Within DFT (r2SCAN), VW2AlB4 [Pmmm, #47] (without spin polarization) is found to have a G of 181 GPa and a Young's modulus of elasticity of 447 GPa.
RuBe [P63/mmc] was studied in DFT (r2SCAN), where its G equals 109 GPa and its Young's modulus of elasticity equals 283 GPa.
VFeCo2 [Fm-3m] was studied in DFT (r2SCAN), where its G equals 125 GPa and its Young's modulus of elasticity equals 312 GPa.
AgTaWO6 [R3, #146] was studied in DFT (r2SCAN), where its G equals 26 GPa and its Young's modulus of elasticity equals 74 GPa.
KNb3O8 [Cmcm, #63] was studied in r²SCAN+rVV10, where its G equals 28 GPa and its Young's modulus of elasticity equals 74 GPa.
Cu2FeS6 [Pnnm, #58] was studied in DFT (PBE), where its G equals 38 GPa and its Young's modulus of elasticity equals 101 GPa.
Within DFT (r2SCAN), Sc2CuSi2 [C2/m, #12] is found to have a G of 75 GPa and a Young's modulus of elasticity of 184 GPa.
Within DFT (r2SCAN), Re2Ni2OsIr [P21/m] is found to have a G of 151 GPa and a Young's modulus of elasticity of 395 GPa.
Within DFT (r2SCAN), LaAg2 [P6/mmm, #191] is found to have a G of 16 GPa and a Young's modulus of elasticity of 44 GPa.
Within DFT (r2SCAN), scheelite-type LuPO4 is found to have a G of 85 GPa and a Young's modulus of elasticity of 220 GPa. In experiments on LuPO4 (I41/amd), the shear modulus is 73.3 GPa (Hill average of elastic constants measured by Brillouin scattering) and the Young's modulus is 192.1 GPa (Hill average of elastic constants measured by Brillouin scattering).
UO3 [P2/m, #10] was studied in DFT (r2SCAN), where its G equals 33 GPa and its Young's modulus of elasticity equals 81 GPa.
SrOs2Al2B [P4/mmm, #123] was studied in DFT (r2SCAN), where its G equals 92 GPa and its Young's modulus of elasticity equals 224 GPa.
Within DFT (r2SCAN), La3RhAu4Zn [Amm2] is found to have a G of 17 GPa and a Young's modulus of elasticity of 47 GPa.
Within DFT (r2SCAN), LiY2Ir3 [P63/mmc, #194] is found to have a G of 32.8 GPa and a Young's modulus of elasticity of 91.6 GPa.
Be3SiB2 [I-42d, #122] was studied in DFT (r2SCAN), where its G equals 195.3 GPa and its Young's modulus of elasticity equals 419 GPa.
Within r²SCAN+rVV10, LaPdSb [F-43m] is found to have a G of 36 GPa and a Young's modulus of elasticity of 96 GPa.